Relaxed structures from a DFT study of Pt on La's site in LaAlO3 (R-3c)

They can include metastable forms and reference structures, such as a clean host or a free molecule. Learned potentials proposed many of the starting structures, and made any amorphous part.

A periodic cell (Al40La39O120Pt, charge -1), relaxed in r2SCAN:
200
Lattice="-2.6844 -4.6495 13.1107 8.0532 7.7492 8.7405 -13.4219 1.5498 4.3702" pbc="T T T"
O -1.226 1.959 3.183
O -2.942 -0.075 3.341
Pt 0.325 0.562 3.278
O 1.349 2.33 3.275
Al -8.064 1.53 4.382
Al -2.671 1.484 4.366
La -2.616 -1.541 5.413
O -2.501 3.128 5.363
O 2.87 3.134 5.372
O -6.785 0.638 5.463
O -4.114 0.943 5.496
La -0.015 3.041 5.494
La -5.366 3.081 5.453
O -1.462 0.696 5.577
O -9.465 0.946 5.564
O 1.39 0.978 5.697
Al -5.368 -0.026 6.546
Al -0.004 -0.016 6.545
Al -2.69 4.632 6.545
Al 2.675 4.627 6.552
O -6.671 -0.955 7.602
O -1.296 -0.955 7.626
O -3.98 -0.681 7.648
La -8.024 1.515 7.646
La -2.689 1.515 7.649
O -9.386 3.638 7.575
O -3.974 3.685 7.591
O 1.394 3.677 7.597
O -1.287 3.951 7.636
O 4.073 3.951 7.638
O -9.368 -0.634 7.685
O -11.112 1.464 7.743
O -5.55 1.501 7.687
O -0.188 1.49 7.739
O -6.672 3.961 7.656
O 2.497 6.145 7.692
La 5.368 6.181 7.658
Al -2.697 -1.569 8.724
Al -5.373 3.08 8.741
Al 8.041 7.738 8.75
Al -10.708 3.067 8.806
Al -0.006 3.077 8.751
O -1.415 -2.446 9.828
La -10.811 -0.022 9.83
O -7.861 -0.004 9.811
La -5.374 -0.014 9.836
O -2.53 0.019 9.79
La -0.011 -0.024 9.825
O -9.428 2.165 9.788
O -4.1 2.203 9.841
O 1.274 2.198 9.848
La -8.044 4.634 9.841
La -2.694 4.634 9.835
La 2.696 4.643 9.843
O -5.204 4.66 9.786
O 0.169 4.658 9.787
O -1.409 6.838 9.823
O 3.952 6.853 9.832
O 6.61 7.089 9.791
O -4.105 -2.178 9.857
O -13.272 -0.03 9.871
O -6.769 2.467 9.877
O -1.415 2.483 9.892
O 1.267 7.12 9.88
Al -8.059 1.521 10.922
Al -2.697 1.536 10.931
Al -5.377 6.181 10.928
Al -0.014 6.177 10.927
Al 5.398 6.203 10.941
O -3.984 -3.808 11.974
La -8.066 -1.57 12.02
La -2.707 -1.574 11.969
O -9.352 0.597 11.979
O -3.976 0.595 11.993
O 1.392 0.583 11.984
O -6.658 0.867 12.017
O -1.294 0.865 12.027
La -5.385 3.089 12.027
La -0.011 3.08 12.019
O -6.666 5.241 11.966
O -1.294 5.233 11.972
O 4.059 5.23 11.96
O -3.971 5.516 12.014
O 1.383 5.512 12.027
O -5.554 7.702 12.028
La -2.712 7.726 12.014
La 2.674 7.713 12.02
O -10.919 -1.607 12.07
O -5.544 -1.599 12.057
O -0.196 -1.603 12.071
O -12.048 0.841 12.066
O 2.492 3.046 12.071
La -10.745 3.067 12.068
O -8.232 3.052 12.05
O -2.876 3.051 12.068
O -0.198 7.704 12.07
Al -10.751 -0.028 13.12
Al -5.393 -0.018 13.115
Al -0.014 -0.021 13.116
Al -8.062 4.635 13.112
Al -2.703 4.638 13.115
Al 2.68 4.634 13.115
O -2.531 -2.956 13.971
O -4.038 8.373 14.087
La -5.349 -3.174 14.208
O -7.888 -3.09 14.157
O -9.473 -0.909 14.211
O -6.809 -0.611 14.226
La -8.065 1.538 14.205
La 2.681 1.534 14.197
O -10.575 1.553 14.18
O -5.224 1.577 14.154
La -2.706 1.552 14.193
O 0.176 1.565 14.16
O -1.418 3.735 14.199
O 3.95 3.737 14.202
O -6.792 3.752 14.207
O -4.102 4.031 14.248
O -7.911 6.211 14.15
O -2.491 6.204 14.168
La -0.019 6.188 14.207
O 2.862 6.208 14.162
La -5.394 6.262 14.249
O -4.149 -0.878 14.254
O -12.144 -0.642 14.272
O -1.408 -0.591 14.291
O -9.465 4.017 14.254
O 1.27 4.029 14.252
Al -2.725 -1.541 15.231
Al -13.435 -1.575 15.293
Al -8.05 -1.575 15.287
Al -10.747 3.08 15.311
Al -5.383 3.094 15.292
Al -0.014 3.086 15.291
Al -2.747 7.723 15.299
O -14.719 -2.519 16.305
O -6.665 2.141 16.349
O -1.296 2.119 16.342
O -3.961 6.71 16.325
O -9.329 -2.512 16.354
O -12.034 -2.24 16.41
O -6.601 -2.228 16.354
O -8.226 -0.054 16.433
La -10.749 -0.025 16.392
La -5.407 0.013 16.39
La 0.007 0.018 16.39
O -9.348 2.407 16.396
O -3.971 2.383 16.373
O 1.378 2.404 16.387
O -5.544 4.576 16.45
La -2.714 4.619 16.392
O -0.202 4.611 16.423
La 2.682 4.637 16.378
O 5.183 4.595 16.429
La -8.05 4.653 16.391
O -6.703 6.983 16.385
O -2.883 -0.117 16.467
Al -8.07 1.534 17.486
Al -2.701 1.51 17.486
Al 2.671 1.532 17.481
Al -5.38 6.225 17.463
Al -0.023 6.189 17.489
La -13.462 -1.594 18.545
O -10.554 -1.54 18.531
O -7.894 3.103 18.539
O -2.521 3.105 18.526
O 2.838 3.111 18.512
O -12.162 0.635 18.576
O -6.79 0.649 18.576
O -1.419 0.641 18.576
O -9.475 0.918 18.619
O -4.105 0.936 18.619
O 1.263 0.931 18.611
La -5.382 3.108 18.573
La -0.012 3.089 18.581
O -4.093 5.3 18.576
O 1.266 5.289 18.566
O -6.777 5.552 18.619
O -1.413 5.569 18.622
Al -10.762 -0.034 19.663
Al -8.066 4.633 19.664
Al -2.695 4.63 19.666
Al 2.669 4.625 19.657
O -9.355 3.682 20.709
O -3.975 3.683 20.714
O 1.385 3.691 20.708
La -5.388 6.189 20.748
O -10.943 1.486 20.803
La -8.064 1.53 20.754
O -5.553 1.491 20.803
La -2.695 1.525 20.756
O -6.663 3.955 20.76
O -1.294 3.956 20.76
Al -5.378 3.077 21.848
Al -0.01 3.08 21.854
O -9.471 2.188 22.93
La -2.695 4.63 22.943
O -5.194 4.652 22.901
O -6.78 2.462 22.976
La -8.066 4.628 22.951

A periodic cell (Al16La15O48Pt, charge -1), relaxed in r2SCAN with forces of up to 0.32 eV/Å left:
80
Lattice="-5.3688 3.0997 8.7405 -5.3688 -3.0997 -8.7405 0 -6.1993 8.7405" pbc="T T T"
Pt -5.493 -3.766 -5.471
Al -2.775 -1.586 -4.416
O -5.148 -4.504 -3.556
O -6.773 -2.305 -3.221
O -3.998 -2.11 -3.099
Al -5.369 -3.073 -2.253
O -6.7 -4.076 -1.285
La -5.344 -6.235 -1.067
O -4.048 -3.894 -1.125
La -8.038 -1.561 -1.138
La -2.716 -1.535 -1.148
O -5.524 -1.64 -0.982
Al -10.71 -0.008 0.03
O -5.154 -7.653 0.95
O -9.275 -0.91 0.862
O -6.669 -5.493 0.986
O -7.79 -3.077 0.981
O -2.483 -3.017 0.985
O -3.905 -0.76 0.959
La -5.362 -3.133 1.057
O -3.997 -5.263 1.179
O -6.646 -0.641 1.258
O -1.149 -0.611 1.393
Al -5.368 -6.248 2.18
Al -8.088 -1.583 2.162
Al -2.711 -1.526 2.159
O -9.335 -2.734 3.079
O -4.064 -2.448 3.093
O -6.794 -7.006 3.153
O -4.016 -6.787 3.344
La -8.016 -4.713 3.257
O -5.55 -4.652 3.279
La -2.725 -4.705 3.256
O -1.397 -2.273 3.349
O -8.476 -0.06 3.273
O -2.963 -0.052 3.33
La -5.37 0 3.276
O -6.749 -2.225 3.366
Al -5.36 -3.102 4.347
Al -2.66 1.518 4.341
O -3.956 -3.922 5.327
O -6.737 0.646 5.33
La -5.404 -6.253 5.381
O -7.938 -6.152 5.389
O -2.44 -6.162 5.394
O -9.367 -3.886 5.428
La -8.049 -1.558 5.409
O -5.162 -1.54 5.408
La -2.674 -1.522 5.448
O -6.662 -3.782 5.576
O -1.278 -3.713 5.614
O -4.05 0.895 5.567
Al -2.692 -4.658 6.542
Al -5.385 -0.026 6.539
Al -8.061 -4.667 6.552
O -4.118 -5.557 7.431
O -9.473 -5.558 7.487
O -6.732 -0.938 7.496
La -5.378 -3.14 7.638
O -6.778 -5.445 7.709
O -8.198 -3.182 7.716
O -2.889 -3.161 7.692
O -4.043 -0.726 7.705
O -5.615 1.495 7.684
O -1.429 -5.423 7.779
Al -5.362 -6.201 8.72
Al -8.039 -1.566 8.709
Al -2.669 -1.573 8.715
O -5.178 -4.599 9.726
La -8.095 -4.716 9.836
O -6.675 -2.354 9.765
La -5.333 -0.009 9.787
La -2.63 -4.657 9.877
O -3.994 -2.195 9.952
Al -5.382 -3.123 10.903
O -6.779 -4.087 11.842
O -4.088 -3.852 12.069
O -5.614 -1.658 12.111
Al -5.326 -0.096 13.096
La -5.363 -3.154 14.191

A periodic cell (Al16La15O48Pt, charge -3), relaxed in r2SCAN with forces of up to 0.14 eV/Å left:
80
Lattice="-5.3688 3.0997 8.7405 -5.3688 -3.0997 -8.7405 0 -6.1993 8.7405" pbc="T T T"
Pt -5.29 -3.13 -5.416
Al -8 -1.596 -4.358
O -6.692 -2.393 -3.277
O -5.219 -4.783 -3.113
O -3.882 -2.301 -3.079
Al -5.347 -3.128 -2.199
O -6.762 -3.918 -1.15
La -5.355 -6.241 -1.058
La -8.017 -1.585 -1.09
La -2.645 -1.566 -1.052
O -5.49 -1.541 -1.108
O -4.079 -3.812 -0.929
Al -8.042 -4.677 0.023
Al -5.346 -0.018 0.019
Al -10.717 -0.025 0.062
O -9.272 -0.897 0.93
O -6.633 -5.516 0.976
O -3.953 -0.887 0.983
O -5.225 -7.729 1.058
La -5.345 -3.121 1.112
O -1.33 -0.835 1.08
O -3.942 -5.43 1.182
O -7.868 -3.152 1.159
O -2.529 -3.173 1.155
O -6.617 -0.795 1.199
Al -5.346 -6.249 2.214
Al -8.055 -1.564 2.219
Al -2.63 -1.561 2.219
O -6.801 -6.896 3.231
O -5.483 -4.62 3.223
O -9.36 -2.488 3.225
O -4.076 -2.355 3.203
La -8.027 -4.669 3.304
La -2.646 -4.675 3.281
O -8.035 0.005 3.256
La -5.36 -0.034 3.301
O -2.878 0.007 3.25
O -3.984 -6.8 3.415
O -1.44 -2.397 3.421
O -6.736 -2.276 3.44
Al -10.716 -3.104 4.383
Al -5.335 -3.133 4.399
Al -8.049 1.513 4.383
O -3.928 -4.003 5.322
La -5.344 -6.328 5.417
O -9.318 -4.003 5.361
La -8.113 -1.524 5.417
La -2.588 -1.541 5.42
O -6.61 0.671 5.357
O -2.489 -6.267 5.534
O -7.899 -6.26 5.55
O -6.611 -3.912 5.571
O -1.248 -3.908 5.576
O -5.167 -1.627 5.55
O -3.943 0.748 5.569
Al -8.028 -4.67 6.585
Al -2.672 -4.676 6.568
Al -5.344 -0.037 6.582
O -9.442 -5.465 7.584
O -4.085 -5.472 7.555
O -8.189 -3.078 7.595
O -2.829 -3.083 7.604
O -6.765 -0.808 7.568
O -5.473 1.568 7.603
La -5.352 -3.128 7.663
O -6.767 -5.351 7.837
O -1.394 -5.364 7.794
O -4.084 -0.702 7.839
Al -8.028 -1.582 8.745
O -6.622 -2.446 9.707
La -8.113 -4.724 9.915
O -5.158 -4.713 9.905
La -2.576 -4.715 9.922
La -5.344 0.065 9.92
O -3.928 -2.337 9.955
Al -5.335 -3.132 10.938
O -6.735 -3.916 11.947
O -5.485 -1.563 11.994
O -4.07 -3.826 12.19
La -5.341 -3.126 14.229

A periodic cell (Al40La39O120Pt, charge -3), relaxed in r2SCAN with forces of up to 0.11 eV/Å left:
200
Lattice="-2.6844 -4.6495 13.1107 8.0532 7.7492 8.7405 -13.4219 1.5498 4.3702" pbc="T T T"
Al -0.005 0.004 0.032
La -5.375 0.003 3.275
O -2.925 0.011 3.266
Pt 0.041 -0.003 3.288
O 1.424 2.531 3.323
Al -2.658 1.541 4.363
Al -8.063 1.552 4.373
La -2.591 -1.499 5.398
O -6.731 0.638 5.39
La -0.004 2.996 5.395
O -1.431 0.717 5.532
O -9.399 0.864 5.507
O -4.064 0.894 5.507
O -7.856 3.083 5.486
La -5.35 3.09 5.467
O -2.535 3.107 5.487
O 2.871 3.094 5.476
O 1.393 0.903 5.622
Al 0 0 6.53
Al -10.761 0.013 6.568
Al -5.36 0 6.551
Al 2.671 4.642 6.551
O -6.68 -0.889 7.595
O -1.317 -0.874 7.628
La -2.673 1.548 7.634
O -10.765 1.558 7.641
La -8.084 1.553 7.648
O -5.551 1.566 7.634
O -9.349 3.781 7.624
O -3.999 3.772 7.619
O 1.382 3.752 7.618
O -9.352 -0.661 7.698
O -4.007 -0.631 7.723
O -0.168 1.558 7.665
O -6.679 4.02 7.715
O -1.311 4.015 7.71
O 4.058 4.006 7.692
La 5.374 6.205 7.658
Al -8.058 -1.546 8.744
Al -2.685 -1.543 8.735
Al -10.76 3.085 8.737
Al -5.37 3.103 8.746
Al 0.006 3.101 8.74
O 6.611 7.026 9.748
O -1.366 -2.457 9.768
O -7.855 -0.004 9.845
La -5.364 0.008 9.832
La -0.002 -0.003 9.823
La -10.814 0.051 9.768
O -9.399 2.216 9.788
O -4.06 2.198 9.782
O 1.306 2.187 9.797
La -8.066 4.638 9.833
La -2.688 4.647 9.834
O 0.191 4.64 9.849
La 2.706 4.659 9.836
O -1.374 6.823 9.765
O 3.978 6.838 9.78
O -4.057 -2.206 9.873
O -2.503 0.001 9.851
O -6.731 2.442 9.891
O -1.377 2.456 9.887
O -5.188 4.642 9.857
O 1.304 7.096 9.871
O -13.274 -0.095 9.968
Al -5.372 -3.097 10.93
Al -8.058 1.55 10.929
Al 2.683 1.548 10.935
Al -2.689 1.557 10.929
Al -5.371 6.2 10.936
Al -0.001 6.199 10.923
Al 5.396 6.215 10.934
O -4.003 -3.748 12.048
La -2.693 -1.552 12.026
La -13.431 -1.545 12.016
O -10.928 -1.547 12.015
La -8.057 -1.547 12.015
O -5.556 -1.534 12.003
O -0.193 -1.529 11.995
O -9.374 0.662 11.967
O -4.009 0.673 11.967
O 1.374 0.655 11.984
La -10.74 3.098 12.029
O -8.223 3.111 12.019
La -5.378 3.118 12.037
O -2.877 3.115 12.009
La -0.005 3.103 12.02
O 2.494 3.111 12.012
O -6.68 5.311 11.981
O -1.311 5.302 11.972
O 4.034 5.315 11.965
O -5.537 7.767 11.979
La -2.693 7.753 12.018
O -0.187 7.762 11.991
O -12.065 0.9 12.11
O -6.693 0.907 12.087
O -1.314 0.924 12.081
O -3.991 5.563 12.07
O 1.363 5.564 12.082
Al -10.738 -0.004 13.106
Al -5.373 0.001 13.115
Al -0.003 -0.009 13.115
Al -8.052 4.655 13.117
Al -2.697 4.656 13.118
Al 2.689 4.661 13.115
O -3.981 8.383 14.048
O -2.544 -3.017 14.093
O -9.414 -0.912 14.13
O -4.053 -0.866 14.139
O -1.377 3.733 14.15
O 3.989 3.729 14.147
O -7.857 -3.107 14.217
O -1.377 -0.638 14.246
O -10.55 1.534 14.228
La -2.687 1.531 14.214
O 0.192 1.546 14.215
La 2.692 1.55 14.203
La -8.051 1.551 14.216
O -5.194 1.56 14.21
O -6.755 3.741 14.163
O -4.068 4.004 14.247
O 1.306 4.004 14.246
O -7.908 6.182 14.209
O -2.493 6.186 14.216
La -0.015 6.216 14.209
O 2.888 6.189 14.222
La -5.281 -3.141 14.267
O -12.095 -0.673 14.272
O -6.74 -0.645 14.263
O -9.435 3.99 14.252
La -5.375 6.302 14.277
Al -8.05 -1.553 15.293
Al -2.689 -1.576 15.305
Al -13.427 -1.549 15.311
Al -5.368 3.11 15.298
Al 0.005 3.104 15.297
O -14.751 -2.433 16.322
O -9.394 -2.429 16.327
O -4.085 -2.284 16.349
La -10.761 -0.009 16.409
O -8.251 0.011 16.374
La -5.358 -0.017 16.393
O -2.85 0.029 16.364
La -0.004 0 16.392
O -6.684 2.21 16.35
O -1.294 2.21 16.357
O -3.985 2.453 16.438
O 1.388 2.473 16.435
O -5.535 4.635 16.397
La -2.688 4.645 16.389
La -8.04 4.675 16.389
O -0.176 4.656 16.38
La 2.695 4.665 16.377
O 5.187 4.666 16.371
O -3.941 6.774 16.355
O -6.757 6.959 16.436
O -12.071 -2.19 16.473
O -6.717 -2.198 16.467
O -9.368 2.46 16.452
Al -8.058 1.549 17.483
Al -2.681 1.538 17.486
Al 2.684 1.555 17.479
Al -5.369 6.228 17.475
O -12.12 0.626 18.519
O -6.758 0.641 18.523
O -1.389 0.626 18.525
O -4.056 5.274 18.522
O 1.316 5.295 18.511
La -13.505 -1.602 18.647
O -9.437 0.89 18.616
O -4.075 0.904 18.61
O 1.294 0.897 18.599
O -7.879 3.081 18.6
La -5.369 3.117 18.564
O -2.491 3.084 18.593
La 0.009 3.101 18.573
O 2.862 3.093 18.578
O -6.739 5.506 18.624
O -1.369 5.545 18.625
Al -10.745 -0.004 19.666
Al -5.369 0.003 19.665
Al -8.053 4.656 19.669
Al -2.684 4.658 19.666
La -2.687 1.534 20.746
O -10.912 1.572 20.736
O -5.554 1.561 20.74
O -0.188 1.56 20.741
O -3.992 3.75 20.718
O -9.358 3.761 20.721
O 1.363 3.756 20.699
La -8.059 1.551 20.759
O -6.683 4.006 20.826
O -1.312 4.018 20.823
Al -5.369 3.096 21.849
Al 0.006 3.108 21.853
O -9.435 2.187 22.888
La -2.685 4.649 22.94
O -6.745 2.432 22.975
O -5.179 4.628 22.97
La -8.053 4.653 22.964

A periodic cell (Al40La39O120Pt, charge -2, atomic moments summing to 1 μB), relaxed in r2SCAN:
200
Lattice="-2.6844 -4.6495 13.1107 8.0532 7.7492 8.7405 -13.4219 1.5498 4.3702" pbc="T T T"
O 1.489 2.425 3.164
La -5.375 0 3.281
O -2.529 -0.047 3.342
Pt -0.079 -0.059 3.368
Al -13.419 1.541 4.398
Al -8.055 1.559 4.374
Al -2.647 1.56 4.362
La -2.622 -1.501 5.415
O -4.116 0.826 5.363
O -9.471 0.884 5.427
La 0.015 3.051 5.398
O -2.824 3.176 5.383
O 2.692 3.196 5.361
La -5.359 3.089 5.452
O -6.797 0.829 5.612
O 1.338 0.955 5.565
O -1.467 0.903 5.697
Al -5.357 0.001 6.547
Al 0.008 0.031 6.523
Al -10.765 0.013 6.555
Al 2.688 4.654 6.551
O -3.917 -0.817 7.481
O -1.232 3.815 7.465
O 4.14 3.845 7.487
O -6.601 3.854 7.497
La -8.065 1.552 7.65
La 5.365 6.192 7.64
O -1.235 -0.9 7.659
O -6.594 -0.842 7.726
O -10.703 1.501 7.728
O -5.283 1.503 7.717
La -2.685 1.578 7.66
O -9.28 3.762 7.695
O -3.919 3.82 7.736
O 1.458 3.765 7.7
O 0.052 1.455 7.806
O 2.739 6.129 7.755
Al -8.055 -1.534 8.743
Al -2.68 -1.543 8.726
Al -10.764 3.103 8.736
Al -5.364 3.109 8.742
Al 0.005 3.104 8.733
O -13.462 0.139 9.639
O -2.715 0.084 9.718
O -0.057 4.738 9.706
O 5.246 4.709 9.736
O 6.57 6.984 9.655
O -4.133 -2.197 9.777
La -10.788 0.033 9.772
La -5.362 0.017 9.833
La 0.003 -0.006 9.821
O -8.096 0.058 9.761
O -6.803 2.407 9.757
O -1.449 2.457 9.788
La -8.064 4.639 9.818
O -5.433 4.707 9.764
La -2.677 4.67 9.834
La 2.697 4.65 9.829
O 1.239 7.085 9.774
O -6.818 -2.304 9.975
O -1.435 -2.263 9.974
O -9.466 2.36 9.956
O -4.132 2.362 9.984
O 1.242 2.394 10.005
O -1.442 7.027 9.988
O 3.927 7.047 10.004
Al -5.366 -3.089 10.935
Al -8.049 1.552 10.918
Al -2.683 1.561 10.923
Al 2.686 1.553 10.921
Al -5.37 6.205 10.923
Al 0 6.204 10.919
Al 5.404 6.2 10.92
O -11.997 0.687 11.851
O -6.606 0.755 11.874
O -1.233 0.755 11.865
O -3.914 5.412 11.869
O 1.439 5.376 11.852
La -2.686 -1.554 12.027
La -8.051 -1.538 12.018
La -10.738 3.097 12.004
La -5.367 3.126 12.029
La -0.005 3.099 12.027
O -5.31 7.718 12.038
La -2.697 7.774 12.048
O -10.643 -1.621 12.128
O -5.337 -1.606 12.106
O -9.293 0.707 12.085
O -3.919 0.674 12.056
O 1.449 0.702 12.089
O -2.655 3.036 12.118
O 2.774 3.043 12.11
O -7.98 3.05 12.094
O -1.231 5.309 12.059
O -6.598 5.36 12.102
O 4.11 5.394 12.092
O 0.058 7.675 12.126
Al -10.737 0.001 13.102
Al -5.365 0 13.105
Al 0.004 -0.007 13.111
Al -8.05 4.659 13.112
Al -2.682 4.654 13.111
Al 2.688 4.665 13.111
O -8.13 -3.008 14.082
O -2.739 -3.048 14.139
O -12.174 -0.698 14.142
O -1.451 -0.701 14.11
O -10.832 1.622 14.098
O -5.403 1.63 14.098
O -0.058 1.601 14.131
O -9.494 3.949 14.136
O 1.238 3.955 14.121
O -2.665 6.255 14.105
O 2.586 6.261 14.121
La -10.732 -3.093 14.201
La -5.3 -3.143 14.242
O -6.809 -0.66 14.155
La -2.681 1.53 14.201
La -8.046 1.558 14.199
La 2.693 1.561 14.199
O -4.136 4.007 14.152
La -0.01 6.208 14.206
La -5.354 6.282 14.231
O -4.049 8.493 14.206
O -4.109 -0.731 14.315
O -1.44 3.888 14.339
O -9.489 -0.703 14.364
O -6.814 3.915 14.355
O 3.931 3.932 14.357
Al -2.682 -1.564 15.315
Al -13.423 -1.541 15.303
Al -8.049 -1.55 15.291
Al -5.365 3.112 15.296
Al 0.008 3.108 15.293
O -11.987 -2.377 16.235
O -6.631 -2.405 16.223
O -9.302 2.256 16.224
O -3.912 2.299 16.224
O 1.464 2.325 16.236
O -6.7 6.757 16.218
O -1.229 6.982 16.253
O -14.677 -2.372 16.443
O -9.305 -2.419 16.432
La -10.749 0 16.399
La -5.358 -0.017 16.381
O -2.599 -0.006 16.433
La 0.001 0.011 16.387
O -6.612 2.223 16.434
La -2.679 4.641 16.382
La -8.049 4.669 16.388
La 2.698 4.673 16.388
O -3.882 6.77 16.404
O -4.009 -2.218 16.467
O -13.347 -0.055 16.471
O -7.983 -0.084 16.507
O -1.218 2.268 16.475
O -5.31 4.548 16.525
O 0.065 4.616 16.453
O 5.411 4.566 16.515
Al -5.367 6.221 17.448
Al -8.049 1.553 17.477
Al -2.681 1.557 17.475
Al 2.688 1.559 17.475
O -10.778 -1.471 18.467
O -9.499 0.89 18.518
O -4.136 0.858 18.485
O 1.234 0.911 18.514
O -8.108 3.193 18.457
O -2.764 3.171 18.487
O 2.666 3.177 18.48
O -1.447 5.518 18.501
La -13.49 -1.582 18.631
La -5.367 3.104 18.563
La 0.011 3.114 18.564
O -6.792 5.557 18.558
O -12.182 0.809 18.72
O -6.816 0.849 18.743
O -1.447 0.814 18.724
O -4.127 5.511 18.743
Al -10.744 0 19.658
Al -5.366 0.005 19.66
Al -8.048 4.665 19.669
Al -2.68 4.668 19.663
O -6.605 3.824 20.598
O -1.232 3.828 20.587
O 4.14 3.883 20.621
La -2.679 1.552 20.748
O -10.704 1.488 20.847
O -5.27 1.488 20.846
La -8.061 1.551 20.766
O -9.287 3.767 20.804
O -3.92 3.804 20.826
O 1.452 3.774 20.814
La -5.376 6.196 20.768
Al -5.364 3.102 21.849
Al 0.008 3.113 21.852
O -6.814 2.398 22.853
O -5.449 4.718 22.852
La -8.053 4.648 22.96
O -9.503 2.344 23.072

A periodic cell (Al16La15O48Pt, atomic moments summing to 0.9 μB), relaxed in r2SCAN with forces of up to 0.21 eV/Å left:
80
Lattice="-5.3688 3.0997 8.7405 -5.3688 -3.0997 -8.7405 0 -6.1993 8.7405" pbc="T T T"
Al -5.36 -3.116 -8.698
Pt -5.81 -2.853 -4.762
O -5.53 -4.495 -3.519
O -4.243 -2.305 -3.528
O -6.884 -2.226 -3.006
Al -5.359 -3.111 -2.09
O -3.907 -3.971 -1.354
La -5.359 -6.252 -1.07
La -2.641 -1.548 -1.073
O -6.574 -3.986 -1.005
O -5.177 -1.626 -1.006
La -8.109 -1.52 -1.01
Al -5.357 -0.003 0.008
O -5.426 -7.668 0.941
O -1.437 -0.803 0.943
O -4.163 -5.337 0.965
O -8.112 -3.082 1.01
O -2.862 -3.042 0.967
O -6.75 -0.781 1.01
La -5.379 -3.104 1.137
O -9.39 -0.772 1.088
O -6.831 -5.442 1.296
O -4.068 -0.652 1.294
Al -5.318 -6.243 2.173
Al -2.632 -1.587 2.173
Al -8.096 -1.535 2.183
O -3.816 -6.908 3.066
O -1.316 -2.571 3.07
O -6.638 -2.391 3.147
La -2.687 -4.663 3.259
La -8.075 -4.61 3.255
O -9.286 -2.452 3.304
O -7.873 -0.042 3.299
La -5.425 -0.013 3.253
O -6.501 -7.184 3.385
O -5.299 -4.722 3.362
O -3.951 -2.341 3.363
O -2.385 -0.097 3.388
Al -5.388 -3.1 4.378
O -8.192 -6.111 5.311
O -4.168 0.806 5.318
O -2.816 -6.172 5.412
O -6.802 -3.835 5.4
O -1.425 -3.816 5.405
La -8.069 -1.549 5.377
O -5.487 -1.508 5.398
La -5.357 -6.132 5.49
La -2.755 -1.621 5.487
O -4.117 -3.819 5.61
O -9.496 -3.721 5.623
O -6.892 0.789 5.621
Al -8.065 -4.641 6.542
Al -5.396 -0.013 6.544
Al -2.693 -4.654 6.571
O -6.64 -5.537 7.478
O -1.279 -5.488 7.516
O -3.916 -0.82 7.479
O -9.332 -5.469 7.663
O -3.955 -5.456 7.731
O -2.588 -3.157 7.725
La -5.4 -3.093 7.682
O -5.277 1.497 7.666
O -7.931 -3.185 7.751
O -6.603 -0.83 7.754
Al -8.057 -1.56 8.727
Al -2.685 -1.578 8.75
O -5.526 -4.596 9.743
O -4.145 -2.273 9.737
La -8.091 -4.695 9.847
La -2.613 -4.698 9.825
La -5.359 0.035 9.853
O -6.818 -2.253 10.009
Al -5.369 -3.112 10.918
O -3.875 -3.991 11.784
O -6.561 -3.932 12.142
O -5.223 -1.663 12.135
Al -8.07 -4.655 13.046
Al -5.38 0.002 13.044
Al -2.778 -4.609 13.125
La -5.409 -3.09 14.229
